{"compound": "antiperovskite K3OBr", "method": "r2SCAN+rVV10", "maximum zone-center phonon frequency without the nonanalytic correction [cm⁻¹]": 270, "position of the strongest IR band [cm⁻¹]": 270, "fraction of the total IR intensity in the strongest line [%]": 70, "integrated intensity of the strongest infrared band [km/mol per formula unit]": 874, "ΣI_IR/V (all modes) [km/mol per Å³]": 9.15}
{"compound": "RbPtTl4Te2", "space_group": "P4/mmm", "method": "r2SCAN+rVV10", "maximum zone-center phonon frequency without the nonanalytic correction [cm⁻¹]": 115, "lowest optical phonon frequency [cm⁻¹]": 27, "in-phase vibration frequency of Rb and its periodic replicas [cm⁻¹]": 55}
{"compound": "KNaRhH5", "space_group": "Pmm2", "method": "r2SCAN", "maximum zone-center phonon frequency without the nonanalytic correction [cm⁻¹]": 1891, "position of the strongest IR band [cm⁻¹]": 1388, "fraction of the total IR intensity in the strongest line [%]": 60, "integrated intensity of the strongest infrared band [km/mol per formula unit]": 9264, "ΣI_IR/V (all modes) [km/mol per Å³]": 147.23}
{"compound": "Li2RhGe", "space_group": "F-43m", "method": "r2SCAN", "maximum zone-center phonon frequency without the nonanalytic correction [cm⁻¹]": 442, "lowest optical phonon frequency [cm⁻¹]": 178, "root mean square phonon frequency ω_rms [cm⁻¹]": 293}
{"compound": "PbMg(CO3)2", "space_group": "R32", "method": "r2SCAN", "maximum zone-center phonon frequency without the nonanalytic correction [cm⁻¹]": 1453, "position of the strongest Raman peak between 120 and 400 cm⁻¹ [cm⁻¹]": 259, "scattering efficiency S of the strongest band at Raman shifts from 120 to 400 cm⁻¹ [10⁻⁹ per cm and steradian]": 21.7, "combined scattering efficiency of all Raman peaks from 120 to 400 cm⁻¹ (longitudinal optical phonons omitted) [10⁻⁹ per cm and steradian]": 50.0, "integrated intensity of the strongest Raman peak between 120 and 400 cm⁻¹ relative to the whole spectrum [%]": 7}
{"compound": "CsBrF6", "space_group": "R-3", "method": "r2SCAN", "maximum zone-center phonon frequency without the nonanalytic correction [cm⁻¹]": 558, "position of the strongest Raman peak between 120 and 400 cm⁻¹ [cm⁻¹]": 241, "scattering efficiency S of the strongest band at Raman shifts from 120 to 400 cm⁻¹ [10⁻⁹ per cm and steradian]": 71.4, "combined scattering efficiency of all Raman peaks from 120 to 400 cm⁻¹ (longitudinal optical phonons omitted) [10⁻⁹ per cm and steradian]": 108.1, "integrated intensity of the strongest Raman peak between 120 and 400 cm⁻¹ relative to the whole spectrum [%]": 16, "observed": "highest zone-centre phonon 562 cm⁻¹ (powder, Raman)"}
{"compound": "Si2N2ICl", "space_group": "Pc", "method": "r2SCAN+rVV10", "maximum zone-center phonon frequency without the nonanalytic correction [cm⁻¹]": 989, "position of the strongest Raman peak between 120 and 400 cm⁻¹ [cm⁻¹]": 155, "scattering efficiency S of the strongest band at Raman shifts from 120 to 400 cm⁻¹ [10⁻⁹ per cm and steradian]": 309.1, "combined scattering efficiency of all Raman peaks from 120 to 400 cm⁻¹ (longitudinal optical phonons omitted) [10⁻⁹ per cm and steradian]": 568.8, "integrated intensity of the strongest Raman peak between 120 and 400 cm⁻¹ relative to the whole spectrum [%]": 30}
{"compound": "MgIBr", "space_group": "P3m1", "method": "r2SCAN+rVV10", "maximum zone-center phonon frequency without the nonanalytic correction [cm⁻¹]": 278, "position of the strongest Raman peak between 120 and 400 cm⁻¹ [cm⁻¹]": 131, "scattering efficiency S of the strongest band at Raman shifts from 120 to 400 cm⁻¹ [10⁻⁹ per cm and steradian]": 325.5, "combined scattering efficiency of all Raman peaks from 120 to 400 cm⁻¹ (longitudinal optical phonons omitted) [10⁻⁹ per cm and steradian]": 327.9, "integrated intensity of the strongest Raman peak between 120 and 400 cm⁻¹ relative to the whole spectrum [%]": 94}
{"compound": "vacancy-ordered double perovskite cesium zirconium chloride", "method": "r2SCAN+rVV10", "maximum zone-center phonon frequency without the nonanalytic correction [cm⁻¹]": 323, "position of the strongest Raman peak between 120 and 400 cm⁻¹ [cm⁻¹]": 162, "scattering efficiency S of the strongest band at Raman shifts from 120 to 400 cm⁻¹ [10⁻⁹ per cm and steradian]": 271.0, "combined scattering efficiency of all Raman peaks from 120 to 400 cm⁻¹ (longitudinal optical phonons omitted) [10⁻⁹ per cm and steradian]": 419.6, "integrated intensity of the strongest Raman peak between 120 and 400 cm⁻¹ relative to the whole spectrum [%]": 61}
{"compound": "elpasolite CLYC", "method": "r2SCAN+rVV10", "maximum zone-center phonon frequency without the nonanalytic correction [cm⁻¹]": 290, "position of the strongest Raman peak between 120 and 400 cm⁻¹ [cm⁻¹]": 141, "scattering efficiency S of the strongest band at Raman shifts from 120 to 400 cm⁻¹ [10⁻⁹ per cm and steradian]": 93.0, "combined scattering efficiency of all Raman peaks from 120 to 400 cm⁻¹ (longitudinal optical phonons omitted) [10⁻⁹ per cm and steradian]": 135.7, "integrated intensity of the strongest Raman peak between 120 and 400 cm⁻¹ relative to the whole spectrum [%]": 67}
{"compound": "Ta2Ni2H3", "space_group": "Cm", "method": "r2SCAN", "maximum zone-center phonon frequency without the nonanalytic correction [cm⁻¹]": 1633, "lowest optical phonon frequency [cm⁻¹]": 90, "in-phase vibration frequency of H and its periodic replicas [cm⁻¹]": 1312}
{"compound": "ReBe2", "space_group": "P6_3/mmc", "method": "r2SCAN", "maximum zone-center phonon frequency without the nonanalytic correction [cm⁻¹]": 753, "lowest optical phonon frequency [cm⁻¹]": 134, "root mean square phonon frequency ω_rms [cm⁻¹]": 464}
{"compound": "vacancy-ordered double perovskite rubidium hexachlorozirconate", "space_group": "Fm-3m", "method": "r2SCAN+rVV10", "maximum zone-center phonon frequency without the nonanalytic correction [cm⁻¹]": 334, "position of the strongest Raman peak between 120 and 400 cm⁻¹ [cm⁻¹]": 165, "scattering efficiency S of the strongest band at Raman shifts from 120 to 400 cm⁻¹ [10⁻⁹ per cm and steradian]": 299.6, "combined scattering efficiency of all Raman peaks from 120 to 400 cm⁻¹ (longitudinal optical phonons omitted) [10⁻⁹ per cm and steradian]": 485.7, "integrated intensity of the strongest Raman peak between 120 and 400 cm⁻¹ relative to the whole spectrum [%]": 59}
{"compound": "Cs2RbAlF6", "space_group": "Fm-3m", "method": "r2SCAN", "maximum zone-center phonon frequency without the nonanalytic correction [cm⁻¹]": 561, "position of the strongest IR band [cm⁻¹]": 561, "fraction of the total IR intensity in the strongest line [%]": 68, "integrated intensity of the strongest infrared band [km/mol per formula unit]": 1531, "ΣI_IR/V (all modes) [km/mol per Å³]": 12.15}
{"compound": "LaPd3B", "space_group": "Pm-3m", "method": "r2SCAN", "maximum zone-center phonon frequency without the nonanalytic correction [cm⁻¹]": 391, "lowest optical phonon frequency [cm⁻¹]": -66}
{"compound": "Ca2IrH6", "space_group": "Fm-3m", "method": "r2SCAN", "maximum zone-center phonon frequency without the nonanalytic correction [cm⁻¹]": 1838, "lowest optical phonon frequency [cm⁻¹]": 163, "in-phase vibration frequency of H and its periodic replicas [cm⁻¹]": 1153}
{"compound": "CsRh2As2", "space_group": "I4/mmm", "method": "r2SCAN", "maximum zone-center phonon frequency without the nonanalytic correction [cm⁻¹]": 264, "lowest optical phonon frequency [cm⁻¹]": 61, "in-phase vibration frequency of Cs and its periodic replicas [cm⁻¹]": 58}
{"compound": "PbFCl-type lanthanum oxychloride", "method": "r2SCAN", "maximum zone-center phonon frequency without the nonanalytic correction [cm⁻¹]": 464, "position of the strongest Raman peak between 120 and 400 cm⁻¹ [cm⁻¹]": 318, "scattering efficiency S of the strongest band at Raman shifts from 120 to 400 cm⁻¹ [10⁻⁹ per cm and steradian]": 145.1, "combined scattering efficiency of all Raman peaks from 120 to 400 cm⁻¹ (longitudinal optical phonons omitted) [10⁻⁹ per cm and steradian]": 259.2, "integrated intensity of the strongest Raman peak between 120 and 400 cm⁻¹ relative to the whole spectrum [%]": 33}
{"compound": "RbPaCl6", "space_group": "F-43m", "system": "window: 120 400", "method": "r2SCAN", "maximum zone-center phonon frequency without the nonanalytic correction [cm⁻¹]": 340}
{"compound": "mercury tungstate", "space_group": "C2/c", "method": "r2SCAN", "maximum zone-center phonon frequency without the nonanalytic correction [cm⁻¹]": 938, "position of the strongest Raman peak between 120 and 400 cm⁻¹ [cm⁻¹]": 189, "scattering efficiency S of the strongest band at Raman shifts from 120 to 400 cm⁻¹ [10⁻⁹ per cm and steradian]": 279.7, "combined scattering efficiency of all Raman peaks from 120 to 400 cm⁻¹ (longitudinal optical phonons omitted) [10⁻⁹ per cm and steradian]": 988.5, "integrated intensity of the strongest Raman peak between 120 and 400 cm⁻¹ relative to the whole spectrum [%]": 10, "observed": "highest zone-centre phonon 924 cm⁻¹ (powder, Raman scattering at ambient pressure)"}
{"compound": "Li2MgPb", "space_group": "F-43m", "method": "r2SCAN", "maximum zone-center phonon frequency without the nonanalytic correction [cm⁻¹]": 286, "lowest optical phonon frequency [cm⁻¹]": 154, "root mean square phonon frequency ω_rms [cm⁻¹]": 203}
{"compound": "potassium tin tribromide", "space_group": "P2_1/m", "method": "r2SCAN+rVV10", "maximum zone-center phonon frequency without the nonanalytic correction [cm⁻¹]": 195, "position of the strongest Raman peak between 120 and 400 cm⁻¹ [cm⁻¹]": 195, "scattering efficiency S of the strongest band at Raman shifts from 120 to 400 cm⁻¹ [10⁻⁹ per cm and steradian]": 622.0, "combined scattering efficiency of all Raman peaks from 120 to 400 cm⁻¹ (longitudinal optical phonons omitted) [10⁻⁹ per cm and steradian]": 804.5, "integrated intensity of the strongest Raman peak between 120 and 400 cm⁻¹ relative to the whole spectrum [%]": 40}
{"compound": "LiYAu4", "space_group": "F-43m", "method": "r2SCAN", "maximum zone-center phonon frequency without the nonanalytic correction [cm⁻¹]": 223, "lowest optical phonon frequency [cm⁻¹]": 25, "in-phase vibration frequency of Y and its periodic replicas [cm⁻¹]": 99}
{"compound": "antimony oxybromide", "space_group": "Pnma", "method": "r2SCAN+rVV10", "maximum zone-center phonon frequency without the nonanalytic correction [cm⁻¹]": 590, "position of the strongest Raman peak between 120 and 400 cm⁻¹ [cm⁻¹]": 187, "scattering efficiency S of the strongest band at Raman shifts from 120 to 400 cm⁻¹ [10⁻⁹ per cm and steradian]": 2013.4, "combined scattering efficiency of all Raman peaks from 120 to 400 cm⁻¹ (longitudinal optical phonons omitted) [10⁻⁹ per cm and steradian]": 2713.3, "integrated intensity of the strongest Raman peak between 120 and 400 cm⁻¹ relative to the whole spectrum [%]": 44}